With DSH, we obtain for Li2ClBr (R-3m) a calculated band gap of 7.7 eV. Calculations on tetragonal ZnCu2GeTe4 (#82) with HISS+SOC yield a calculated smallest direct gap of 0.981 eV. With hybrid DFT (HSE06), we obtain for monoclinic CdAg2SiSSe3 (#8) a formation energy of -0.5 eV per atom. Calculations on CsNbCl6 (R-3m) with hybrid DFT (HSE06) yield a calculated band gap of 3.3 eV. With DFT-PBEsol, we obtain for tetragonal AlLi2BSe4 (#82) an elastic constant C13 of 41.67 GPa, an elastic constant C33 of 56.83 GPa, an elastic constant C44 of 33.36 GPa, a Poisson's ratio (Hill average) of 0.307, a longitudinal speed of sound in a polycrystal of 4.449 km/s and a transverse speed of sound in a polycrystal of 2.346 km/s. Calculations on monoclinic ordered Sr2.5Ca0.5Ag2In (#12) with PET-OMat-S (machine-learned potential) (remark: without LO-TO splitting) yield a highest zone-center phonon of 158 cm⁻¹. With DFT (r2SCAN), we obtain for orthorhombic ordered Zr0.5Ti0.5Si (#31) a lattice constant a of 3.716 Å, a lattice constant b of 6.751 Å, a lattice constant c of 5.172 Å, a density of 4.998 g/cm³, a mean distance to the nearest neighbour of 2.534 Å and a shortest distance from Ti to another atom of 2.581 Å. With HISS, we obtain for tetragonal HfInPd2 (#123) a calculated band gap of 0.0 eV. When HfInPd2 (Heusler, Fm-3m) is measured, the band gap is 0 eV (a metal, no gap). Calculations on orthorhombic Rh5Nb (#65) (+2.4% biaxial strain parallel to (001)) with DFT-PBEsol yield a volume of 14 Å³ per atom. With rev-vdW-DF2+U, we obtain for M'-gadolinium tantalate (-2% biaxial strain parallel to (001)) a magnetic moment of 1.2 μB per atom. In experiments on unstrained GdTaO4 (C2/c), the saturation moment per atom is 1.147 μB (powder, saturating magnetisation at 2 K and 9 T). With r2SCAN+SOC, we obtain for cubic PbNiCoCd (#216) a magnetic moment of 0.4 μB per atom. Calculations on L12 Pd3V (uniaxial strain ∥ [111]: +2.25%, transverse dimensions constant) with hybrid DFT (HSE06) (remark: not the ground state) yield a calculated band gap of 0.0 eV.